| Formula | Space group | Case | Method | Remark | Result | experiment |
|---|---|---|---|---|---|---|
| AuCu3Sn4 | P-3m1 | +1% uniaxial strain parallel to [11-20] | r2SCAN | - | electronic DOS in a window of about ±0.2 eV centered on the Fermi energy 0.312 states/eV per atom; E(ε) − E(0) 0.228 meV atom⁻¹; tension-positive uniaxial stress 0.553 GPa | - |
| RuNiCu | Imm2 | +1.6% uniaxial strain along [010] | PET-OMAD-S (machine-learned potential) | - | E(ε) − E(0) 1.230 meV atom⁻¹; tension-positive uniaxial stress 2.110 GPa | - |
| Ba2CoHgO4 | P2/m | - | PBEsol | without LO-TO splitting | ω_max(Γ) 766 cm^-1 | - |
| Gd3InO | Pm-3m | - | PBEsol+SOC | - | net magnetic moment μ 4.23 Bohr magnetons per atom | - |
| sodium oxide | Fd-3m | +1% (111) biaxial strain | LDA | - | cell volume per atom 39.4 Å³/atom | unstrained Na2O (Fm-3m): volume = 14.25 Å³/atom (diffraction) |
| CdGeI4 | C2/m | at a pressure of 6 GPa | r2SCANh | - | calculated E_g 2.31 eV | - |
| Al3As6Ga4P | R3m | at the lattice parameters of In4Al3PAs6 | r2SCAN | - | ⟨d_NN⟩ 2.540 angstrom; mean Ga-site bond distance (CN = 4) 2.555 angstrom | - |
| Co2CuSc4 | R-3m | - | r2SCAN+rVV10 | - | electronic DOS in a window of about ±0.2 eV centered on the Fermi energy 0.641 states/eV per atom | - |
| Y2C3 | I-43d | at 8 GPa | r2SCAN | - | cell volume per atom 13.2 Å³/atom | - |
| Li4O5U | I4/m | +2.25% (001) biaxial strain | r2SCAN+rVV10+SOC | - | E(ε) − E(0) 4.877 meV atom⁻¹; average in-plane stress (tensile positive) 3.320 GPa | - |
| Al5Co2Ni2Pt | P4mm | P4mm ordered phase, 9% dissimilar pairs | PBEsol | - | cell volume per atom 12.1 Å³/atom | - |
| selenium | C2/c | - | rMS-RPBEl | - | calculated E_g 1.16 eV | Se (P3121): band gap = 1.8 eV (0 K) |